Compound; Space group; System; Method; Remark; Result; expt.
hexagonal In2CdSiO6; P-6m2; -; r²SCAN; -; E_f -1.71 eV atom⁻¹; -
tetragonal Ga3LaTe4; I422; -; PET-OMat-S (machine-learned potential); without LO-TO splitting; maximum zone-center phonon frequency (no LO-TO splitting) 171 1/cm; -
double perovskite strontium copper tungstate; -; -3% uniaxial strain parallel to [100]; PBE; -; "density of electronic states g(E) within roughly 0.2 eV on either side of the Fermi level 0.097 states/eV per atom; near-E_F spin polarization 38.41 %; largest local spin magnetic moment μ_spin 0.519 Bohr magnetons; E_strained − E_unstrained 5.695 meV atom⁻¹; uniaxial stress (+ tensile, − compressive) -5.020 GPa"; Sr2CuWO6 (I4/m): ordered moment 0.57 μB (for Cu, at 3 K, by neutron diffraction, on a powder)
orthorhombic Ti3ScN4; Cmmm; -; GFN1-xTB (tight binding); -; V/N 9.3 Å³ per atom; -
In3AlO6; Cm; -; PBE+D3; -; CBM effective mass 0.18 mₑ; -
monoclinic Sc3SbSeTe5; Cm; -; PET-OMAD-S (machine-learned potential); -; V/N 28.7 Å³ per atom; -
Sn2Zn3O5; Imm2; -; PBEsol; -; theoretical minimum vertical band gap 1.967 eV; -
PbSn3S2Se2; -; two-dimensional (2D) nanosheet, both in-plane lattice constants changed by -0.75%; PBE; doubtful; valence band maximum below the vacuum level 4.30 eV; -
L12 PdNi3; -; -; r2SCAN+rVV10; doubtful: it includes the strain energy of another functional's geometry; E_f 0.03 eV atom⁻¹; -
tetragonal V2CdO4; I41/a; -; PBE+U; -; "a 6.313 Å; lattice constant c 8.725 Å"; -
rhombohedral ordered AlP0.5As0.5; R3m; -1.5% uniaxial strain parallel to [0001]; PBE+D3(BJ); -; theoretical band gap E_g 1.44 eV; -
Hg2Zn5S6Te; R3m; -2% biaxial strain in the (0001) plane; PBEsol; -; "E_strained − E_unstrained 7.461 meV atom⁻¹; mean in-plane stress (negative in compression) -2.433 GPa"; -